TbNbO<sub>4</sub> [C2/m] by r2SCAN => average volume per atom 15.4 A^3/atom [experiment: TbNbO4 (C2/c): volume 12.99 Å³/atom (296 K, diffraction)]
Co<sub>2</sub>TaSn [I4/mmm] by PBE => average volume per atom 14.6 A^3/atom
CrCl [P4/nmm], transition: Néel by r2SCAN+U fit to orders => Curie-Weiss temperature from energy mapping -1291 K, spin-wave bandwidth from exchange constants fitted to magnetic orderings 113 meV, magnon speed from a fit to the energies of magnetic configurations 37.5 km s⁻¹
Ba<sub>3</sub>AsI<sub>3</sub> [I4<sub>1</sub>32] by PBEsol, quasi-harmonic to first order => average linear thermal expansion coefficient at 300 K (PBEsol) 17.1 ppm/°C, average α<sub>L</sub> (PBEsol, 300–1000 K) 17.3 ppm/°C, Grüneisen γ (PBEsol, 300 K) 0.85, α<sub>V</sub> B<sub>T</sub> (300 K, PBEsol) 0.77 MPa/K
Li2BeTeBr2 [R3m] by HSE06 => calculated smallest direct band-gap energy E<sub>g</sub>,dir 4.02 eV
SrLaCu<sub>2</sub>O<sub>4</sub> [I4/mmm] by PBE => D<sub>calc</sub> 6.38 g/cm^3, cohesive energy (E<sub>coh</sub>) 5.11 eV atom⁻¹, total density of states (TDOS) at E<sub>F</sub> 0.15 per eV per atom
Pt<sub>3</sub>Ga [I4/mmm] by r2SCAN => net magnetization 0.00 Bohr magnetons per atom
Rb<sub>3</sub>Ir<sub>4</sub>Te<sub>8</sub> [R-3m] by r2SCAN => average volume per atom 31.2 A^3/atom